Calculated properties

| Crystal | Space group | Method | Remark | Result | lab value |
|---|---|---|---|---|---|
| monoclinic C4H16In2N2S7Sb2 | #15 | HSE06 | - | computed electronic band gap 3.66 eV | - |
| orthorhombic Sc3Ag2C | #65 | r2SCAN | - | elastic stiffness constant C44 22.2 GPa; elastic stiffness constant C55 46.8 GPa; elastic stiffness constant C66 9.1 GPa | - |
| HfBi | Pmmn | r²SCAN+rVV10 | - | elastic stiffness constant C11 117 GPa; elastic stiffness constant C12 53.2 GPa; elastic stiffness constant C13 29.5 GPa; elastic stiffness constant C22 132 GPa; elastic stiffness constant C23 18.6 GPa; elastic stiffness constant C33 42.9 GPa | - |
| trigonal Cs2Zr(AsO4)2 | #147 | r2SCAN | - | average atomic basin volume of cesium from Bader analysis 36.4 Å3; average atomic basin volume of zirconium from Bader analysis 10.1 Å3; average atomic basin volume of arsenic from Bader analysis 7.6 Å3; average atomic basin volume of oxygen from Bader analysis 17.6 Å3 | - |
| rhombohedral Sm6US12 | #148 | r²SCAN+rVV10 | - | minimum U–S interatomic distance 2.55 Å; minimum Sm–S interatomic distance 2.72 Å | - |
| LaTcRhSi2 | I-4m2 | r2SCAN | - | atomic volume 18.1 Å^3/atom | - |
| hexagonal ScRuGa | #189 | r2SCAN | - | CIELAB lightness L* 78; a* (CIELAB colour) 5; color parameter b* 5; CIE 1976 a,b chroma 7 | - |
| triclinic C5H8BrIN2OS | #2 | r²SCAN+rVV10 | - | atomic volume 12.8 Å^3/atom | volume 13.41 Å³/atom (294 K, diffraction) |
| tetragonal Er2P3N7 | #113 | r²SCAN shifted to the HSE06 gap | 4f levels left out | direct absorption onset at α = 1 μm⁻¹ 5.35 eV; computed energy difference ΔE (absorption onset minus band gap) 0.75 eV; direct absorption onset at α = 10 μm⁻¹ 5.94 eV; coefficient of direct absorption for 589 nm light 0.00 per μm; ideal solar cell efficiency for a 0.5 μm thick absorber with direct absorption only 0.0 % | - |
| monoclinic AuGeSb | #5 | r²SCAN+rVV10 | - | compression modulus 66 GPa | - |
| Na3Pb2US6 | C2/m | HSE06 | - | computed lowest direct bandgap 2.24 eV | - |
| tetragonal IrAu4Zn5 | #123 | r2SCAN | - | free-carrier plasma frequency 7.06 eV; root-mean-square Fermi velocity 11.0 ×10⁵ m/s; ρ0 × λ 11.3 ×10⁻¹⁶ Ω m²; smallest intraband plasma frequency 6.52 eV; largest principal plasma frequency 7.31 eV; resistivity–mean free path product along the best axis 10.4 ×10⁻¹⁶ Ω m² | - |
| C8H14N2O9Sr | C2/c | r²SCAN+rVV10 | - | principal component of the electric field gradient at the strontium site 5.01 ×10²¹ V/m²; EFG asymmetry (Sr) 0.75; magnitude of the Sr quadrupole coupling constant 36.9 MHz; highest Sr NQR frequency 5.87 MHz; principal component of the electric field gradient at the nitrogen site -8.41 ×10²¹ V/m²; EFG asymmetry (N) 0.08 | - |
| CsCl-type calcium telluride | - | r²SCAN+rVV10 | - | pressure coefficient of the band gap dE_g/dP -55.7 meV/GPa; computed volumetric deformation potential of the energy gap 2.47 eV; computed logarithmic volume derivative of the minimum direct bandgap 2.47 eV; bulk modulus B 44.4 GPa | CaTe (NaCl type, Fm-3m): bulk modulus 42 GPa (mean cation polyhedral modulus, equals crystal's by symmetry) |
| Dy2Pd2In | P4/mbm | r2SCAN | - | compression modulus 94 GPa | - |
| trigonal KAgCeF6 | #147 | r2SCAN | - | magnetization M 0.00 μB/atom | - |